orthorhombic SrAg$_{2}$GaAl (Imm2, #44), on the lattice of SrAg2GaSn by r2SCAN => mean distance to the nearest neighbour 2.827 Å, mean distance from the Al site to its 4 nearest neighbours 2.728 Å
rhombohedral Sc$_{6}$GaN$_{7}$ (R$\bar{3}$, #148) by HSE06 => computed band gap 1.42 eV
tetragonal LiCuGa$_{2}$Se$_{4}$ (I$\bar{4}$, #82), +0.75% uniaxial strain along [110] by PBEsol => volume 22.1 Å³/atom
orthorhombic Al$_{3}$PAs$_{2}$ (Imm2, #44), +3% biaxial strain in the (001) plane by TASK => computed smallest direct gap 2.620 eV
CaNbVO6 (Cm) by G0W0+BSE => binding energy of the lowest direct exciton 1.206 eV, energy of the lowest bright exciton 3.549 eV, refractive index at 589 nm with excitons 2.231
monoclinic KSeO$_{2}$H (P2$_{1}$/m, #11) by HSE06 => computed band gap 4.07 eV
AgInTe2 (R3m) by PBEsol => density of states within about 0.2 eV of the Fermi level 0.183 states/eV per atom, mean Fermi velocity 3.591 10⁵ m/s, shear modulus (Hill average) 10.59 GPa, Young's modulus (Hill average) 29.34 GPa, elastic constant C11 62.37 GPa, elastic constant C12 43.27 GPa
K2CsOI (P4/mmm) by rSCAN => computed smallest direct gap 0.850 eV
cubic vanadium disulfide (Pa$\bar{3}$, #205) by r2SCAN => density 3.719 g/cm³, mean distance to the nearest neighbour 2.256 Å, lattice constant a 5.901 Å, mean distance from the V site to its 6 nearest neighbours 2.491 Å
rhombohedral In$_{5}$N$_{3}$Sb$_{2}$ (R$\bar{3}$m, #166) by HISS => density of states within about 0.2 eV of the Fermi level 0.224 states/eV per atom
rhombohedral bismuth(III) telluride, -3% uniaxial strain along [11-20] by GFN1-xTB (tight binding) => lowest optical phonon at the zone centre (negative if imaginary) 44.44 cm⁻¹
CaAg2GeS4 (I222) by r²SCAN+D3(BJ) => volume 21.3 Å³/atom
tetragonal B$_{3}$N$_{2}$P (I$\bar{4}$m2, #119), -2.4% uniaxial strain along [110], other dimensions held by r²SCANh => computed band gap 1.77 eV
hexagonal Ni$_{3}$InSn$_{2}$ (P6/mmm, #191) by WC (remark: doubtful) => density of states within about 0.2 eV of the Fermi level 0.363 states/eV per atom
wurtzite aluminum antimonide (P6$_{3}$mc, #186), -0.75% biaxial strain in the (0001) plane by PBEsol => lowest optical phonon at the zone centre (negative if imaginary) 43.69 cm⁻¹, mean lattice thermal conductivity at 300 K 31.56 W/(m K), lattice thermal conductivity across the c axis at 300 K 31.16 W/(m K), lattice thermal conductivity along the c axis at 300 K 32.37 W/(m K), mean lattice thermal conductivity at 300 K with a single isotope of each element 32.15 W/(m K) [expt.: AlSb (F-43m): thermal conductivity 60 W/(m K) (298 K, undoped); unstrained AlSb (F-43m): thermal conductivity 0.57 W/(cm K) (300 K, lattice part); unstrained AlSb (sphalerite, F-43m): thermal conductivity 60 W/(m K) (300 K)]
Ba2BiNbO6 (R-3) by HSE06 => computed band gap 3.17 eV [expt.: Ba2BiNbO6 (double perovskite, R-3): band gap 2.8 eV (film, 300 K, UV-vis-NIR absorption)]